{"formula": "ZrTiSe2Te2", "case": "ultrathin sheet", "xc": "GGA-PBE", "lattice constant a [Å]": 3.783, "lattice constant b [Å]": 6.516, "mean distance to the nearest neighbour [Å]": 2.669, "height between the outermost atoms [Å]": 3.381, "shortest distance from Ti to its first shell of neighbours [Å]": 2.571, "longest distance from Ti to its first shell of neighbours [Å]": 2.824}
{"formula": "Mg6Ni16Si7", "sg": "Fm-3m", "xc": "GGA-PBE", "lattice constant a [Å]": 11.29, "measured": "a = 11.316 Å (powder X-ray diffraction)"}
{"formula": "TeI2", "sg": "P42/mnm", "xc": "PBE+D3(BJ)", "lattice constant a [Å]": 8.275, "lattice constant c [Å]": 4.076, "density [g/cm³]": 4.539, "mean distance to the nearest neighbour [Å]": 3.002, "shortest distance from Te to its first shell of neighbours [Å]": 3.002, "longest distance from Te to its first shell of neighbours [Å]": 3.002}
{"formula": "Ga3AlN4", "sg": "Cm", "xc": "GGA-PBE", "lattice constant a [Å]": 11.77, "lattice constant b [Å]": 3.196, "lattice constant c [Å]": 5.532, "density [g/cm³]": 5.284, "mean distance to the nearest neighbour [Å]": 1.936, "β of the conventional cell [°]": 118.0}
{"formula": "BaCu2SnSe4", "sg": "Ama2", "case": "-2.4% biaxial strain in the (100) plane", "xc": "GGA-PBE", "lattice constant a [Å]": 11.41, "lattice constant b [Å]": 11.15, "lattice constant c [Å]": 6.684, "density [g/cm³]": 5.460, "mean distance to the nearest neighbour [Å]": 2.568, "shortest distance from Se to its first shell of neighbours [Å]": 2.428, "measured": "BaCu2SnSe4 (Ama2): a = 11.101 Å (single crystal, 296 K, single-crystal X-ray diffraction, on the paper's own axes); unstrained BaCu2SnSe4 (orthorhombic, Ama2): density 5.555 g/cm³ (X-ray density)"}
{"formula": "Pb4SSe2Te", "sg": "C2/m", "xc": "GGA-PBEsol", "lattice constant a [Å]": 14.41, "lattice constant b [Å]": 4.339, "lattice constant c [Å]": 7.497, "density [g/cm³]": 8.245, "mean distance to the nearest neighbour [Å]": 3.031, "β of the conventional cell [°]": 99.86}
{"formula": "Mg2CdZn5O8", "sg": "Cm", "case": "ε_biax = -0.5% in the (001) plane", "xc": "r²SCAN", "lattice constant a [Å]": 21.72, "lattice constant b [Å]": 3.270, "lattice constant c [Å]": 5.740, "density [g/cm³]": 5.190, "mean distance to the nearest neighbour [Å]": 1.979, "shortest distance from O to its first shell of neighbours [Å]": 1.930}
{"formula": "Ti3Pd3GeSi2", "sg": "P-62m", "case": "ε_biax = -2.4% in the (0001) plane", "xc": "r²SCAN", "lattice constant a [Å]": 6.294, "lattice constant c [Å]": 3.871, "density [g/cm³]": 7.397, "mean distance to the nearest neighbour [Å]": 2.479, "shortest distance from Ti to its first shell of neighbours [Å]": 2.658, "longest distance from Ti to its first shell of neighbours [Å]": 3.259}
{"formula": "NdNiPdAl3", "sg": "P6_3/mmc", "case": "ε_biax = -0.5% in the (0001) plane", "xc": "GGA-PBEsol", "lattice constant a [Å]": 5.330, "lattice constant c [Å]": 8.180, "density [g/cm³]": 6.441, "mean distance to the nearest neighbour [Å]": 2.645, "shortest distance from Ni to its first shell of neighbours [Å]": 2.559, "longest distance from Ni to its first shell of neighbours [Å]": 2.559}
{"formula": "TaMo5", "sg": "P2/m", "case": "under uniaxial strain of +1.5% in the [010] direction", "xc": "DFT-LDA", "lattice constant a [Å]": 2.698, "lattice constant b [Å]": 4.482, "lattice constant c [Å]": 7.639, "density [g/cm³]": 11.88, "mean distance to the nearest neighbour [Å]": 2.667, "shortest distance from Mo to its first shell of neighbours [Å]": 2.638}
{"formula": "delafossite copper(I) aluminate", "sg": "R-3m", "case": "ε_biax = -2.4% in the (0001) plane", "xc": "GGA-PBE", "lattice constant a [Å]": 2.813, "lattice constant c [Å]": 17.25, "density [g/cm³]": 5.166, "mean distance to the nearest neighbour [Å]": 1.891, "shortest distance from Al to its first shell of neighbours [Å]": 1.900, "longest distance from Al to its first shell of neighbours [Å]": 1.900, "measured": "unstrained CuAlO2 (R-3m): a = 2.856, c = 16.94 Å (295 K, powder X-ray diffraction); unstrained CuAlO2 (rhombohedral, R-3m): density 5.104 g/cm³ (X-ray)"}
{"formula": "CuSn", "sg": "P6/mmm", "case": "ε_biax = +2.4% in the (0001) plane", "xc": "GGA-PBEsol", "lattice constant a [Å]": 5.476, "lattice constant c [Å]": 4.384, "density [g/cm³]": 7.973, "mean distance to the nearest neighbour [Å]": 2.709, "shortest distance from Sn to its first shell of neighbours [Å]": 2.703, "longest distance from Sn to its first shell of neighbours [Å]": 3.162}